First-principles data

ferroelectric LiNbO3 in R3c, +6.75% shear strain between [1-100] and [0001] | GLLB-SC | calculated VBM–CBM gap: 5.85 eV; vs experimental value: unstrained LiNbO3 (R3c): optical gap = 3.81 eV (powder, direct allowed Tauc fit, UV-Visible Tauc plot)
stannite Cu2CdSiTe4 in I-42m, at 2 GPa | PBEsol | relative volume change: -3.192 %
InGa3As4 in P-43m, +1.2% biaxial strain in the (001) plane | PET-OMAD-S+D3(BJ) (machine-learned potential) | ΔE vs. the undeformed cell: 1.815 meV atom⁻¹ | mean biaxial stress (tension positive): 1.025 GPa
WP2 in Cmc21, +2% uniaxial strain along [010] | r2SCAN+rVV10 | DOS within ~0.2 eV of E<sub>F</sub>: 0.174 states/eV per atom
tetragonal Cs<sub>2</sub>CuAsBr<sub>6</sub> in P4/mmm, tetragonal, at 6 GPa | PBEsol | cell length a: 5.059 Å | c-axis length: 10.11 Å | ρ: 5.673 g cm⁻³ | mean distance to the closest neighbouring atom: 2.711 Å | smallest first-neighbour distance of arsenic: 2.530 Å | longest As–X distance (X = first-shell neighbor): 2.562 Å
tetragonal HfTaCN in P4/mmm, tetragonal | PBEsol | basal-plane ρλ: 7.516 10⁻¹⁶ Ω m² | ρ × λ parallel to the c axis: 6.991 10⁻¹⁶ Ω m²
rhombohedral ScIn<sub>2</sub>AlO<sub>6</sub> in R3, rhombohedral | TPSS (remark: doubtful: it includes the strain energy of another functional's geometry) | formation energy from the elements: -2.45 eV per atom
rhombohedral CrFeO<sub>3</sub> in R3c, rhombohedral, +2% biaxial strain in the (0001) plane, other dimensions held | LDA+U | maximum local spin moment: 4.125 Bohr magnetons
WMo3Te8 in Imm2, -0.8% biaxial strain in the (010) plane | rVV10 | cell length a: 3.570 Å | unit-cell parameter b: 28.59 Å | c-axis length: 6.183 Å | ρ: 7.854 g cm⁻³ | mean distance to the closest neighbouring atom: 2.760 Å | smallest first-neighbour distance of tungsten: 2.760 Å
cubic TlO<sub>4</sub>Cl in F-43m, cubic, +0.75% biaxial strain in the (110) plane | PBE (remark: without LO-TO splitting) | maximum zone-center phonon frequency (no LO-TO splitting): 995 cm^-1
monoclinic Sc<sub>3</sub>Y<sub>2</sub>N<sub>5</sub> in C2/m, monoclinic | MACE-MPA-0 (machine-learned potential) | volume: 12.9 Å^3/atom
NaCl-type SnSb | PET-OMat-S (machine-learned potential) | volume: 29.5 Å^3/atom; vs experimental value: volume = 28.79 Å³/atom (diffraction)
orthorhombic CsGeI<sub>2</sub>Br in Pmmm, orthorhombic, +2% biaxial strain in the (001) plane | PBEsol | volume: 38.5 Å^3/atom
cubic Pb<sub>2</sub>CaMoO<sub>6</sub> in Fm-3m, cubic | PBE+U (remark: without LO-TO splitting) | maximum zone-center phonon frequency (no LO-TO splitting): 800 cm^-1
trigonal Cs<sub>2</sub>PtC<sub>2</sub> in P-3m1, trigonal | PET-MAD-S 1.6 (machine-learned potential) | volume: 29.0 Å^3/atom; vs experimental value: volume = 28.71 Å³/atom (diffraction)
orthorhombic ordered Ti<sub>0.5</sub>Hf<sub>0.5</sub>O<sub>2</sub> in Cmmm, orthorhombic | PBE0 | calculated VBM–CBM gap: 4.37 eV; vs experimental value: Ti0.5Hf0.5O2 (orthorhombic, Pbcn): optical gap = 3.42 eV (film, as deposited, indirect allowed transition, XPS Hf:Ti 0.48:0.52, optical absorption)
monoclinic HfZr<sub>2</sub>O<sub>6</sub> in C2, monoclinic, -1.2% uniaxial strain along [100] | PBE | ΔE vs. the undeformed cell: 0.426 meV atom⁻¹ | uniaxial normal stress (compression negative): -0.453 GPa
tetragonal Mg<sub>2</sub>GeZnO<sub>4</sub> in P4mm, tetragonal | SevenNet-l3i5 (machine-learned potential) | formation energy from the elements: -1.82 eV per atom
Cu3In2AlO6 in C2/m, +2% uniaxial strain along [100], other dimensions held | PBEsol | mean distance to the closest neighbouring atom: 1.919 Å | smallest first-neighbour distance of oxygen: 1.828 Å | longest O–X distance (X = first-shell neighbor): 2.190 Å
tetragonal Ta<sub>3</sub>VS<sub>10</sub> in P4mm, tetragonal, at 1 GPa | vdW-DF-cx (remark: doubtful) | maximum local spin moment: 0.555 Bohr magnetons
hexagonal GdNi<sub>5</sub> in P6/mmm, hexagonal, -1.5% uniaxial strain along [11-20] | PBEsol | average Poisson strain: 0.458 %
hexagonal ZnSiN<sub>2</sub> in P-6m2, hexagonal | revTPSS (remark: doubtful: it includes the strain energy of another functional's geometry) | formation energy from the elements: 0.43 eV per atom
tetragonal Ti<sub>7</sub>C<sub>3</sub>N<sub>4</sub> in I4mm, tetragonal, at 4.5 GPa | PBEsol | DOS within ~0.4 eV of E<sub>F</sub>: 0.311 states/eV per atom
orthorhombic Ag<sub>5</sub>AuSn<sub>2</sub> in Amm2, orthorhombic | PET-OMat-S (machine-learned potential) | volume: 19.5 Å^3/atom